Within DFT (PBEsol), HfZrMo₂O₁₀ in P1̄ (remark: doubtful: it relaxed to a cell whose proportions differ from the given one's by over 8%) is found to have a mean atomic volume of 17.2 Å^3/atom.
Within EAM (force field), 4H-Ag is found to have a mean atomic volume of 17.1 Å^3/atom. Experiment gives it a volume of 18.04 Å³/atom (diffraction).
Within DFT (PBEsol), InGa₄AlAs₅N in P3 is found to have a mean atomic volume of 21.0 Å^3/atom.
Ca₄N₂ClI in R3̄m was studied in hybrid DFT (HSE06), where its mean atomic volume equals 20.9 Å^3/atom.
LaRhPtAl₂ in P4/nmm was studied in DFT (r2SCAN), where its mean atomic volume equals 19.1 Å^3/atom.
PbBi₂Se₄ in C2/m was studied in GFN1-xTB (tight binding), where its mean atomic volume equals 25.8 Å^3/atom.
Within r2SCAN+SOC, Hf₂Zr₂MoWIr₂ in P4̄m2 is found to have a mean atomic volume of 17.7 Å^3/atom.
ZrTiB4 in P6/mmm was studied in DFT (r2SCAN), where its mean atomic volume equals 9.4 Å^3/atom.
Within DFT (PBEsol), Pt₂Al₃ in P3̄m1 is found to have a mean atomic volume of 15.9 Å^3/atom.
BaBiLiSSe₂ in Cmcm was studied in PET-OMAD-S+D3(BJ) (machine-learned potential), where its mean atomic volume equals 24.3 Å^3/atom.
Within DFT (PBEsol), SrAu₂SnS₄ in I222 is found to have a mean atomic volume of 24.5 Å^3/atom.
Hf3TiV2Si4Ge2 in Pmm2 was studied in DFT (PBEsol), where its mean atomic volume equals 15.4 Å^3/atom.
Within DFT (r2SCAN), Lu₆PS₄ in Cmcm is found to have a mean atomic volume of 20.2 Å^3/atom.
Within PET-OMat-S+D3(BJ) (machine-learned potential), Sb₃AsSe₆ in P2₁/m is found to have a mean atomic volume of 26.7 Å^3/atom.
CdZnHg2STe3 in Amm2 was studied in MACE-MPA-0 (machine-learned potential), where its mean atomic volume equals 32.4 Å^3/atom.
Ag₄Hg₂SiGeS₂Te₆ in Cm was studied in DFT (r2SCAN), where its mean atomic volume equals 29.6 Å^3/atom.
Within DFT (PBEsol), MoPt₂Si₂Ge in Pmc2₁ is found to have a mean atomic volume of 14.9 Å^3/atom.
Ba5Bi2O2 in C2/m was studied in r2SCAN+D3(BJ)-ATM, where its mean atomic volume equals 34.5 Å^3/atom.
Zr₄InGeN₂ in P6̄m2 was studied in MACE-MPA-0 (machine-learned potential), where its mean atomic volume equals 16.7 Å^3/atom.
FePdNi₃ in P1̄ was studied in DFT (r2SCAN), where its mean atomic volume equals 11.8 Å^3/atom.
Sc₅HfAg₄ in P4/mmm was studied in DFT (r2SCAN), where its mean atomic volume equals 20.6 Å^3/atom.
Within DFT (PBEsol), SrMgSi in Pnma is found to have a mean atomic volume of 24.6 Å^3/atom.
Within SevenNet-0 (machine-learned potential), Sn6B3O9BrCl2 in R3 is found to have a mean atomic volume of 19.3 Å^3/atom.
MnHfSb2 in P-3m1 was studied in DFT (PBEsol), where its mean atomic volume equals 21.4 Å^3/atom.
Within r2SCANh, AgHg₂BSe₄ in I4̄ is found to have a mean atomic volume of 24.0 Å^3/atom.
Within PET-OMat-S (machine-learned potential), Ti₂AlC in R3m is found to have a mean atomic volume of 14.0 Å^3/atom.
Within DFT (r2SCAN), TaNb₂Mo₉ in Immm is found to have a mean atomic volume of 16.1 Å^3/atom.
Within DFT (r2SCAN), Y₂Se₂Te in Immm is found to have a mean atomic volume of 32.2 Å^3/atom.
Ba₄Mg₄AsP₃O₂ in Amm2 was studied in DFT (PBEsol), where its mean atomic volume equals 22.2 Å^3/atom.
Within AM05, Ba₃GeO in Pm3̄m is found to have a mean atomic volume of 30.7 Å^3/atom.
Gd₂BiO₂ in I4/mmm was studied in DFT (PBEsol), where its mean atomic volume equals 20.2 Å^3/atom.
Ca₆Cu₂Au in P3̄1m was studied in DFT (PBEsol), where its mean atomic volume equals 31.7 Å^3/atom.